Computed values

Compound & Space group & System & Functional & Remark & Result & expt. \\
\hline
FeCoNi3 & Cm & - & WC & doubtful: it includes the strain energy of another functional's geometry & formation energy -0.03 eV per atom & - \\
tetragonal Ag$_4$Zn$_5$ & I4/mmm, no. 139 & Zn-site In (next to 4 Ag and 8 Zn), 1/15 substitution & r²SCAN & - & substitution energy 0.38 eV & - \\
(0 1 0)-oriented orthorhombic Cs$_2$LiSb surface & Cmcm, no. 63 & 17.5 Å slab & HSE06 & - & calculated smallest direct gap 0.755 eV & - \\
β-InSe & - & In-site Te, 1/16 substitution & rev-vdW-DF2 & - & net spin moment of the cell 0.996 μB; largest spin moment on one atom 0.290 μB & - \\
tetragonal MgLaPd$_2$Zn & I$\bar{4}$m2, no. 119 & neutral Mg vacancy, 25-site supercell & PBEsol & - & density of states within about 0.4 eV of the Fermi level 0.491 states/eV per atom & - \\
tetragonal PbF$_3$ & I4/mmm, no. 139 & - & r²SCAN & doubtful & hole mass (harmonic mean over directions) 0.890 m_e & - \\
cubic Ti$_4$Co$_7$Ge$_6$ & Im$\bar{3}$m, no. 229 & Ti-site Ga, 1/8 substitution & r²SCAN+SOC & - & density of states within about 0.4 eV of the Fermi level 0.697 states/eV per atom & - \\
monoclinic CdZn$_3$Se$_4$ & Cm, no. 8 & neutral Zn vacancy (site 3 of 3), 32-site supercell & r²SCAN+D4 & - & calculated widest gap near the Fermi level 1.639 eV; calculated gap between filled and empty levels 0.000 eV & CdZn3Se4 (alloy, F-43m): band gap 2.46 eV (film, 15 K, photoluminescence) \\
(1 0 0)-oriented orthorhombic Mn$_3$B$_4$ surface & Immm, no. 71 & 7.3 Å slab & HSE06 & - & net magnetic moment 1.26 μB per atom & - \\
(1 1 0)-oriented tetragonal Ti$_5$CrRh$_4$ surface & P4/mmm, no. 123 & 6.3 Å slab & MACE-MPA-0 (machine-learned potential) & - & surface energy 1.92 J/m² & - \\
(0 1 0)-oriented orthorhombic SrAgAl$_2$Si surface & Imm2, no. 44 & 8.8 Å slab & HSE12s & - & density of states within about 0.2 eV of the Fermi level 0.281 states/eV per atom & - \\
orthorhombic Rb$_4$AuBr$_3$ & Cmmm, no. 65 & neutral Br interstitial, 32-site supercell & AM05 & - & net spin moment of the cell 1 μB; largest spin moment on one atom 0.391 μB & - \\
PtNi6 & R-3m & - & PBEsol & - & lattice constant a 2.547 Å; lattice constant c 42.33 Å; density 11.47 g/cm³; mean distance to the nearest neighbour 2.452 Å; shortest distance between two atoms 2.432 Å & - \\
tetragonal BaAg$_2$Zn$_2$ & I4/mmm, no. 139 & Zn-site Ga, 1/10 substitution & PET-OMAD-S (machine-learned potential) & - & substitution energy -0.33 eV & - \\
tetragonal Na$_2$CdGeO$_4$ & I$\bar{4}$, no. 82 & neutral Ge vacancy, 40-site supercell & MS1 & - & net spin moment of the cell 4 μB; largest spin moment on one atom 0.829 μB & - \\
(1 0 0)-oriented orthorhombic CaMgSb$_2$ surface & Pmmn, no. 59 & 4.4 Å slab & PBEsol & - & ionization potential 4.38 eV & - \\